According to r²SCAN+rVV10, Sr<sub>2</sub>GeSe<sub>4</sub> (Ama2, no. 40) has a shear modulus G of 18 GPa and a Young's modulus of 45 GPa.

At the PBE level, LaCdBiO (P4/nmm, no. 129) shows a net spin moment of 0.00 μ_B/atom.

According to r²SCANh, CaMg<sub>2</sub>Zn<sub>3</sub>P<sub>4</sub> (P-3m1, no. 164) has an average volume per atom of 18.7 Å3/atom.

In the lab, Sr(SCN)2 (C2/c) shows a volume of 19.12 Å³/atom (diffraction). According to r2SCAN, Sr(SCN)<sub>2</sub> (C2/c, no. 15) has an average volume per atom of 19.2 Å3/atom.